Computed values

According to HSE06, ordered Sn0.0625Si0.25Ge0.6875 (Pm) (-1% (010) biaxial strain) has a calculated bandgap energy of 0.63 eV.

According to LDA, ordered Sn0.375Si0.625 (Cmm2) (uniaxial ε_[100] = +2%, ε⊥ = 0) has a calculated bandgap energy of 0.00 eV.

According to HSE06@PBE, HfPtS4 (P2/m) (-0.75% biaxial strain in the (100) plane) has a calculated bandgap energy of 1.39 eV.

At the HSE06@PBE level, ordered ZnSe0.5Te0.5 (P3m1) shows a calculated bandgap energy of 1.36 eV. When ZnSe0.5Te0.5 (alloy, F-43m) is measured, the band gap is 2.12 eV.

According to LDA, MnCo2 (P-3m1) (at 2.5 GPa) has a calculated bandgap energy of 0.00 eV.

According to PBE, Ga5AlP3As3 (Pm) (+3.6% (010) biaxial strain) has a calculated bandgap energy of 0.30 eV.

At the rev-vdW-DF2 level, HfZrTiN3 (Imm2) (+0.75% (001) biaxial strain) shows a calculated bandgap energy of 0.00 eV.

At the PBEsol level, CuO (P42/mmc) (+1% strain applied along the [100] axis) shows a calculated bandgap energy of 0.00 eV.

According to rev-vdW-DF2, ordered PbS0.2Se0.4Te0.4 (Imm2) has a calculated bandgap energy of 0.24 eV.

According to r²SCAN+rVV10, Ta2Si3C3Sn2 (R3m) has a calculated bandgap energy of 0.00 eV.

According to GW (G0W0 from PBE), TiRuTe (F-43m) has a calculated bandgap energy of 1.15 eV.

At the HSE06@PBE level, ordered Ga0.75Al0.25N (P3m1) shows a calculated bandgap energy of 3.49 eV. Measurements on Ga0.75Al0.25N (alloy, amorphous) find an optical gap of 4.1 eV (film, from transmission cutoff near 300 nm, UV-visible transmission).

At the PBE level, PtNiGe2 (Pmn21) (+3% uniaxial strain along [001]) shows a calculated bandgap energy of 0.00 eV.

According to revPBE, ZrTeO4 (Cmmm) has a calculated bandgap energy of 1.27 eV.

At the HSE06@PBE level, ordered W0.5Mo0.5SSe (P-3m1) (-0.5% strain applied along the [1-100] axis) shows a calculated bandgap energy of 0.88 eV. In experiments on W0.5Mo0.5SSe (alloy, P63/mmc), the optical gap is 1.74 eV (nanostructure, UV-Vis absorbance).

According to RPBE, RuRhAl (P3m1) has a calculated bandgap energy of 0.00 eV.

According to PBEsol, TiNbNi3Al3 (R3m) has a calculated bandgap energy of 0.00 eV.

According to PBEsol, ordered Mg0.2Zn0.8O (P3m1) (P3m1 ordering, 20% unlike pairs) has a calculated bandgap energy of 0.91 eV. In the lab, Mg0.2Zn0.8O (wurtzite, P63mc) shows a band gap of 3.58 eV (film, 300 K, UV-Vis transmittance and reflectance).

At the rev-vdW-DF2 level, Ag4Cu3Sn3 (Amm2) (at 10 GPa) shows a calculated bandgap energy of 0.00 eV.

At the PBE+D3(BJ) level, ordered LiCl0.25I0.75 (P3m1) shows a calculated bandgap energy of 4.38 eV.

At the r²SCAN+rVV10 level, Zn3InGaO6 (R3m) (at 3 GPa) shows a calculated bandgap energy of 1.52 eV. In the lab, Zn3InGaO6 (amorphous) shows an optical gap of 2.95 eV (298 K, nominal target composition, film Zn content differs, Tauc plot).

According to TPSS, ordered Hf0.5Zr0.5Si0.5Ge0.5 (Pm) has a calculated bandgap energy of 0.00 eV.

According to PBEsol, MoSiC2 (P3m1) (at 4 GPa) has a calculated bandgap energy of 0.00 eV.

According to optB88-vdW, Hg3PAs (P-6m2) has a calculated bandgap energy of 0.00 eV.

According to r2SCAN, ordered CdSe0.5Te0.5 (R3m) has a calculated bandgap energy of 0.65 eV.

At the HSE06 level, CaH2O2 (P-3m1) (+4.5% biaxial strain in the (0001) plane, other dimensions held) shows a calculated bandgap energy of 5.50 eV.

At the PBE+D3 level, ordered Sn0.5Si0.5O2 (Pmn21) (+1.2% (001) biaxial strain) shows a calculated bandgap energy of 1.43 eV.

According to PBE, V2O5 (I4/mmm) (at 16 GPa) has a calculated bandgap energy of 0.00 eV. In the lab, V2O5 (orthorhombic layered (Pmmn)) at ambient pressure shows an optical gap of 2.3 eV (single crystal, 300 K, transmission EELS).

At the r²SCANh level, PbSnO3 (I4/m) (-3% biaxial strain in the (001) plane) shows a calculated bandgap energy of 2.56 eV. In experiments on unstrained PbSnO3 (Fd-3m), the band gap is 2.8 eV (powder, UV-vis diffuse reflectance).

According to GW (G0W0 from PBE), rutile SnO2 (P42/mnm) has a calculated bandgap energy of 1.87 eV. When it is measured, the band gap is 3.7 eV (rutile).

At the LAK level, Ba3Zr2S4Te3 (I4mm) (at 6 GPa) shows a calculated bandgap energy of 0.00 eV.

According to r2SCAN, Ru6CN2 (P312) (on the lattice of Ta6CN2) has a calculated bandgap energy of 0.00 eV.